intermetallic Mn13Fe3 [Amm2]; DFT-r2SCAN; volume: 13.8 Å³ per atom
YCrWO6 (yttrium chromium tungsten oxide) [Pna2_1]; r²SCAN+U; electrons per atom (filled shells, O 2p): 4.9; band centre from the valence band top (filled shells, O 2p): -3.33 eV
LaMnFeGe2 (lanthanum manganese iron germanide) [I-4m2]; DFT-r2SCAN; plasma frequency: 1.19 eV; rms Fermi velocity: 2.28 ×10⁵ m/s; resistivity times mean free path: 83.6 ×10⁻¹⁶ Ω m²; lowest plasma frequency: 0.95 eV; highest plasma frequency: 1.29 eV; resistivity times mean free path along best axis: 71.9 ×10⁻¹⁶ Ω m²
BaCaPd2In2 [P-3m1]; DFT-r2SCAN; field gradient Vzz (Ba): -5.21 ×10²¹ V/m²; field gradient's asymmetry (Ba): 0.00; quadrupole coupling size (Ba): 29.7 MHz; highest NQR line (Ba): 14.9 MHz; field gradient Vzz (Ca): 2.57 ×10²¹ V/m²; field gradient's asymmetry (Ca): 0.00
intermetallic CrFe2Rh2 [C2/c]; DFT-r2SCAN; magnetic moment: 0.75 μB per atom
Ag2GaAlO4 [P-3m1]; r²SCAN + spin-orbit coupling; r2SCAN gap with the coupling: 1.49 eV
Rb2AgBrF8 [Immm]; DFT-HSE06; calculated least direct gap: 2.86 eV; calculated band gap with spin-orbit coupling: 2.87 eV
Ta4Rh5Sb5 [I-4]; DFT-r2SCAN; volume: 20.6 Å³ per atom
Li2CePrO2Se2 [P4mm]; DFT-r2SCAN; electron effective mass: 5.40 electron masses
La4BiSb2N2 [C2/m]; r²SCAN+rVV10; colour CIELAB (L*): 69; colour CIELAB (a*): -3; colour CIELAB (b*): 3; colour CIELAB (C*): 4
Sc2Pd4GaSn [R-3m]; DFT-r2SCAN; absorption of a small sphere in water (400 to 700 nm): 21 μm²/μm³; absorption of a small sphere in water (700 to 1350 nm): 6.2 μm²/μm³
ordered AuSb0.5As0.5 [R-3m]; DFT-r2SCAN; colour CIELAB (L*): 90; colour CIELAB (a*): 4; colour CIELAB (b*): 1; colour CIELAB (C*): 4
TiIr [Cmcm]; DFT-r2SCAN; mean Bader basin volume (Ti): 9.0 Å³; mean Bader basin volume (Ir): 21.6 Å³
intermetallic Sc5ZnIn4 [P4/mmm]; DFT-r2SCAN; resistivity times mean free path along worst axis: 128 ×10⁻¹⁶ Ω m²
calcium ferrite [Pmmn]; DFT-HSE06; calculated band gap: 2.49 eV; vs measured: CaFe2O4 (Pnma): band gap 1.92 eV (powder, diffuse reflectance)
intermetallic Nb6MoNi [I4/mmm]; DFT-r2SCAN; permittivity at 633 nm (ε1): -12; permittivity at 633 nm (ε2): 30
CoPd5 [R32]; DFT-r2SCAN; nearest neighbours (Pd–Pd): 2.72 Å; nearest neighbours (Co–Pd): 2.74 Å
TaFeGa [Imma]; DFT-r2SCAN; unscreened plasma energy of free electrons: 3.62 eV; least unscreened plasma energy over polarisations: 3.39 eV; lowest plasmon: 19.05 eV; sunlight absorbed by an opaque piece: 44 %; daylight through a 10 nm film: 24 %; width of hyperbolic range: 0.00 eV
LiBC2O4F2·2H2O [P2_1/c]; r²SCAN+rVV10; shear modulus: 9.0 GPa; Young's modulus: 23.6 GPa; Poisson ratio: 0.31; density: 1.98 g/cm³; hydrostatic bulk modulus: 19.9 GPa; universal anisotropy index: 2.0
SrCaSi (strontium calcium silicide) [P4/nmm]; DFT-r2SCAN; energy above hull: 60 meV/atom; cohesive energy: 3.34 eV/atom; density: 2.57 g/cm³
Rb2TiI4Br2 [C2/m]; r²SCAN+rVV10; distance to the next valence band: 0.06 eV
intermetallic MnFeCo6 [Amm2]; DFT-r2SCAN; field gradient Vzz (Mn): -0.15 ×10²¹ V/m²; field gradient's asymmetry (Mn): 0.00; quadrupole coupling size (Mn): 1.17 MHz; highest NQR line (Mn): 0.350 MHz; field gradient Vzz (Fe): 0.78 ×10²¹ V/m²; field gradient's asymmetry (Fe): 0.81
ordered AuGa0.5Al1.5 [P-4m2]; DFT-r2SCAN; elastic constant (C11): 172 GPa; elastic constant (C12): 73.1 GPa; elastic constant (C13): 98.1 GPa; elastic constant (C33): 151 GPa; elastic constant (C44): 48.1 GPa; elastic constant (C66): 25.1 GPa
KBa4Bi3O (potassium barium bismuth oxide) [I4/mcm]; r²SCAN+rVV10; electron density of states mass: 4.8 m_e; effective density of conduction states at 300 K: 2.6e+20 per cm³; distance to the next conduction band: 0.00 eV; hole mass: 3.1 m_e; hole density of states mass: 3.5 m_e; effective density of valence states at 300 K: 1.6e+20 per cm³